DFT results

Formula	Symmetry	System	Method	Remark	Result	expt.
Ni2P2Y	P-3m1, No. 164	-	r2SCAN+rVV10	-	volume 15.5 Å³ per atom	-
V5Ge	Cmmm	at 10 GPa	DFT (r2SCAN)	-	longest distance from Ge to its first shell of neighbours 3.087 Å; change in volume -4.574 %	-
Au2HgSiTe4	I-42m	-	PET-OMat-S (machine-learned potential)	-	volume 32.0 Å³ per atom	-
Cs2F4O2Os	C2/m, No. 12	-	TPSS	doubtful	electron effective mass 4.31 electron masses	-
Cu3Ti4W	P4/mmm, No. 123	-	DFT (PBEsol)	-	spin polarisation near the Fermi level 0.16 %; shear modulus (Hill average) 51.66 GPa; Young's modulus (Hill average) 139.2 GPa; elastic constant C11 205.1 GPa; elastic constant C12 144.9 GPa; elastic constant C13 123.8 GPa	-
Ga2In	I4/mmm, No. 139	on the lattice of InSn2	DFT (r2SCAN)	-	mean distance to the nearest neighbour 3.055 Å; mean distance from the Ga site to its 12 nearest neighbours 3.317 Å	-
wurtzite cadmium selenide	P6_3mc, No. 186	-2.25% uniaxial strain along [11-20], other dimensions held	DFT (r2SCAN)	-	energy relative to the unstrained cell 3.896 meV/atom; uniaxial stress, positive in tension -1.689 GPa	-
FeNiSb	P-62m, No. 189	-	hybrid DFT (HSE06)	not the ground state	density of states within about 0.4 eV of the Fermi level 0.248 states/eV per atom; spin polarisation near the Fermi level 5.47 %; largest spin moment on one atom 3.400 μB	-
CuScSi2O6	R32	-	SevenNet-0 (machine-learned potential)	-	formation energy -2.26 eV per atom	-
AuBrRb2	Fm-3m, No. 225	-	hybrid DFT (HSE06)	-	calculated smallest direct gap 3.873 eV	-
cobalt distannide	I4/mcm, No. 140	-	DFT-LDA	-	density of states within about 0.4 eV of the Fermi level 0.527 states/eV per atom	-
Na2O6OsSr	Fm-3m, No. 225	-	DFT (r2SCAN)	-	density 4.580 g/cm³; mean distance to the nearest neighbour 2.130 Å; lattice constant a 8.475 Å; mean distance from the Na site to its 12 nearest neighbours 3.009 Å	-
Cd2Zn3S2Se3	Imm2	+1% biaxial strain in the (001) plane	Stillinger-Weber (force field)	-	volume 23.6 Å³ per atom	-
SrAl4S7	C2/c	+2% uniaxial strain along [010]	DFT (r2SCAN)	-	static dielectric constant 9.1	-
As3NaZn4	R-3m, No. 166	-	DFT (PBEsol)	-	density 5.339 g/cm³; mean distance to the nearest neighbour 2.535 Å; lattice constant a 4.115 Å; lattice constant c 32.41 Å; mean distance from the Zn site to its first shell of neighbours 2.512 Å	a = 4.169, c = 32.86 Å (200 K, diffraction)
CsScSe2	P-3m1, No. 164	-	PBEsol on HSE06 bands + SOC	-	electron mobility at 300 K (mean over directions) 30.72 cm²/(V s); electron mobility at 300 K (in the basal plane) 33.64 cm²/(V s); electron mobility at 300 K (along c) 24.89 cm²/(V s); hole mobility at 300 K (mean over directions) 34.66 cm²/(V s); hole mobility at 300 K (in the basal plane) 48.27 cm²/(V s); hole mobility at 300 K (along c) 7.424 cm²/(V s)	-
Nb2W3	R-3m, No. 166	-	DFT (PBEsol)	without LO-TO splitting	highest zone-center phonon 259 cm⁻¹	-
BaAg2Sn2	I4/mmm	-0.75% biaxial strain in the (100) plane	PET-OMAD-S (machine-learned potential)	-	energy relative to the unstrained cell 0.948 meV/atom; mean in-plane stress, positive in tension -0.783 GPa	-
Ag2Al2Mg	C2/m, No. 12	at 1.5 GPa	SCAN+rVV10	-	density of states within about 0.2 eV of the Fermi level 0.255 states/eV per atom	-
LuS4Ta	C2/c, No. 15	+0.5% uniaxial strain along [001]	optB88-vdW	-	volume 21.0 Å³ per atom	-
PbS2Se2Zn3	Pm, No. 6	-	DFT (r2SCAN)	-	hole mass (harmonic mean over directions) 0.713 m_e	-
L21 AlHfPd2	-	-	DFT (PBEsol)	-	volume 16.0 Å³ per atom	-
oxalic acid	P2_1/c, No. 14	at 3 GPa	HSE06+D3(BJ)	-	lowest optical phonon at the zone centre (negative if imaginary) 86.63 cm⁻¹	-
MoV	Imma, No. 74	-	DFT (PBEsol)	-	phonon-limited resistivity at 300 K 6.9 μΩ cm	-
Al2PSb	Pmc2_1, No. 26	-1% biaxial strain in the (001) plane	DFT (r2SCAN)	without LO-TO splitting	highest zone-center phonon 428 cm⁻¹	-
Mg7Sb	P-6m2, No. 187	-	DFT-LDA	-	volume 21.7 Å³ per atom	-
Mg3O4Zn	P3m1, No. 156	+0.75% biaxial strain in the (0001) plane	hybrid DFT (HSE06)	-	calculated smallest direct gap 3.842 eV	-
Ga4P4SZn	R3m, No. 160	-	DFT (r2SCAN)	-	calculated smallest direct gap 1.909 eV	-
MgHfCu2Ga2	P-3m1	-	DFT (PBEsol)	-	phonon-limited resistivity at 300 K 12.9 μΩ cm	-
CuNi2Ru	P-6m2, No. 187	-	HSE03	-	lowest optical phonon at the zone centre (negative if imaginary) 91.11 cm⁻¹	-
La2PtSe	R-3m, No. 166	-	DFT (PBEsol)	-	lowest optical phonon at the zone centre (negative if imaginary) 74.73 cm⁻¹; resistivity from phonons at 300 K (in the basal plane) 36.78 μΩ cm; resistivity from phonons at 300 K (along c) 85.04 μΩ cm; electron-phonon coupling constant λ 0.230; electrons' mean free path at 300 K 7.486 nm	-
CaMnO8S2	C2/m, No. 12	-	DFT (PBEsol)	-	magnetic moment 0.42 μB per atom	-